Formula, Space group, Case, Functional, Remark, Result, lab value
In3Ga4AlN8, Pm, -, PET-OMat-S (machine-learned potential), without LO-TO splitting, highest Γ-point phonon frequency 676 cm-1, -
In3Ga4N2As5, R3m, -, PET-OMAD-S (machine-learned potential), -, lowest q = 0 optical phonon frequency ν_opt (minus sign if imaginary) 17.07 cm-1, -
CuSn3O4, Fmm2, -, PW91, doubtful, electron effective mass 0.90 m0, -
LaLuAl2O6, P-3m1, -, PBEsol, -, average volume per atom 12.3 Å³/atom, -
Ta2MoCo9, R3m, -, LDA, -, E_form -0.28 eV/atom, -
TiGeSi2O8, Immm, -, rSCAN, -, electron effective mass 1.18 m0, -
Pb5C4Ge, R3m, -, optB88-vdW, doubtful: it includes the strain energy of another functional's geometry, E_form 1.25 eV/atom, -
Ga5As4Sb, R3m, -, MACE-MPA-0+D3(BJ) (machine-learned potential), -, average volume per atom 23.9 Å³/atom, -
β-CsPbI3, -, "(001)-plane biaxial strain: +2%, cell clamped out of plane", PBE, -, electron effective mass 0.20 m0, -
ZrPbGeSiO8, P2, -, PBE, doubtful, mh* (harmonic average over directions) 1.383 m0, -
Re3B, Cmcm, -2.25% (001) biaxial strain, LDA, -, "DOS within ~0.2 eV of EF 0.537 states/eV per atom; energy relative to the unstrained structure 24.10 meV atom⁻¹; average in-plane normal stress (+ tensile, − compressive) -14.48 GPa", -
WNiAl2, Fm-3m, -, PBE, -, density 8.829 g cm⁻³; ⟨dNN⟩ 2.626 angstrom; cell parameter a 6.065 angstrom; mean W-site bond distance (CN = 8) 2.626 angstrom, -
Ni3Pt, Pm-3m, at the lattice parameters of Ni3Fe, PET-OMat-S (machine-learned potential), -, shear modulus (VRH average) 125.5 GPa; modulus of elasticity (Hill average) 332.3 GPa; c11 416.6 GPa; c12 263.8 GPa; c44 175.0 GPa, -
In2GeSiO7, Pm, -, SevenNet-0 (machine-learned potential), -, E_form -1.90 eV/atom, -
Ti5Sn3, P63/mcm, +2.4% biaxial strain in the (0001) plane, PW91, -, calculated band gap Eg 0.00 eV, -
wurtzite CdSe, -, -, r2SCAN+SOC, -, average volume per atom 28.8 Å³/atom, volume 28.05 Å³/atom (diffraction)
BiSbSe3, R3m, -, r2SCAN+rVV10, -, average volume per atom 28.1 Å³/atom, -
Ru2FeSn, Fm-3m, -, LDA, -, DOS within ~0.2 eV of EF 0.830 states/eV per atom; average vF 3.006 10⁵ m/s; spin polarization ratio near the Fermi energy 39.37 %; maximum local spin moment 2.851 μ_B, "ordered moment 3.16 μB (for Fe, at 15 K, by neutron diffraction, on a powder)"
K2PdCl4, P4/mmm, +0.75% biaxial strain in the (001) plane, r²SCAN, -, lowest q = 0 optical phonon frequency ν_opt (minus sign if imaginary) 87.17 cm-1, -
Pb, Fm-3m, at 2 GPa, PBEsol, -, cell parameter a 4.873 angstrom; density 11.89 g cm⁻³; ⟨dNN⟩ 3.446 angstrom; min. Pb–1NN distance 3.446 angstrom; longest Pb bond length in the first coordination shell 3.446 angstrom; ΔV/V -3.733 %, "Pb (Fm-3m) at ambient pressure: density 11340 kg/m³, or 11.34 g/cm³ (sheet); Pb (fcc, Fm-3m) at ambient pressure: a = 4.951 Å (298 K)"
SnS2, -, two-dimensional crystal, PBE, -, valence band maximum below the vacuum level 6.82 eV, -
ScGa2AlO6, R3, R3 atomic arrangement with 54% mixed pairs, PBE, -, energy per atom referenced to the R3-ordered phase with 46% unlike pairs -1.390 meV atom⁻¹; mh* (harmonic average over directions) 2.165 m0, -
Ga6AlInP8, Pm, [010] axis strained uniaxially by -1.6%, PBE+D3(BJ), -, electron effective mass 0.12 m0, -
InGaP2, P3m1, external pressure of 6 GPa, GFN1-xTB (tight binding), -, average volume per atom 22.5 Å³/atom, -